{"compound": "triclinic Ag₇Au", "space_group": "P-1", "method": "r2SCAN meta-GGA", "atomic volume [Å³/atom]": 17}
{"compound": "GdNi4As2", "space_group": "P42/mnm", "method": "PET-OMat-S (machine-learned potential)", "atomic volume [Å³/atom]": 14}
{"compound": "monoclinic NbW₂SSe₅", "space_group": "Cm", "method": "r2SCAN+D3(BJ)", "atomic volume [Å³/atom]": 21}
{"compound": "RhNi3Al4", "space_group": "P4/mmm", "method": "PET-OMat-S (machine-learned potential)", "atomic volume [Å³/atom]": 12}
{"compound": "tetragonal EuCu₂Si₂", "space_group": "I4/mmm", "method": "PET-OMat-S (machine-learned potential)", "atomic volume [Å³/atom]": 17}
{"compound": "Cu4SnGeTe6", "space_group": "Cm", "method": "BEEF-vdW", "atomic volume [Å³/atom]": 29}
{"compound": "rhombohedral ZrTaCoNi₃", "space_group": "R3m", "method": "PET-OMat-S (machine-learned potential)", "atomic volume [Å³/atom]": 13}
{"compound": "orthorhombic MgHg₄S₃Se₂", "space_group": "F222", "method": "HSE06 hybrid DFT", "atomic volume [Å³/atom]": 27}
{"compound": "monoclinic BaSr₂IrO₆", "space_group": "C2/m", "method": "r2SCAN meta-GGA", "atomic volume [Å³/atom]": 16}
{"compound": "cubic TiNiCo₆", "space_group": "Fm-3m", "method": "MACE-MPA-0 (machine-learned potential)", "atomic volume [Å³/atom]": 11}
{"compound": "tetragonal Ge (germanium)", "space_group": "I4/mmm", "measured": "Ge (Fd-3m): volume 22.64 Å³/atom (298 K, diffraction)", "method": "AM05", "atomic volume [Å³/atom]": 18}
{"compound": "monoclinic NbSnSe₄", "space_group": "C2/m", "method": "optB88-vdW", "atomic volume [Å³/atom]": 26}